{"compound": "chalcopyrite AgAlSe2", "space_group": "I-42d", "method": "DFT-PBEsol", "average volume per atom [A^3/atom]": 24, "measured": "volume 23.83 Å³/atom (diffraction)"}
{"compound": "YRuAl", "space_group": "P-6m2", "method": "BEEF-vdW", "average volume per atom [A^3/atom]": 20}
{"compound": "MgPb₄S₅", "space_group": "R-3m", "method": "HISS", "average volume per atom [A^3/atom]": 25}
{"compound": "TaCsOCl₄", "space_group": "C2", "method": "SevenNet-0 (machine-learned potential)", "average volume per atom [A^3/atom]": 29}
{"compound": "La2AsO2", "space_group": "I4/mmm", "method": "DFT (LDA)", "average volume per atom [A^3/atom]": 20}
{"compound": "Ga₂Ti₆As", "space_group": "P-62m", "method": "PET-OMAD-S (machine-learned potential)", "average volume per atom [A^3/atom]": 16}
{"compound": "CrVB₂", "space_group": "Amm2", "system": "under an applied pressure of 5 GPa", "method": "DFT (r2SCAN)", "average volume per atom [A^3/atom]": 8}
{"compound": "LaS2", "space_group": "Immm", "method": "DFT (r2SCAN)", "average volume per atom [A^3/atom]": 27, "measured": "LaS2 (Pnma): volume 22.93 Å³/atom (diffraction)"}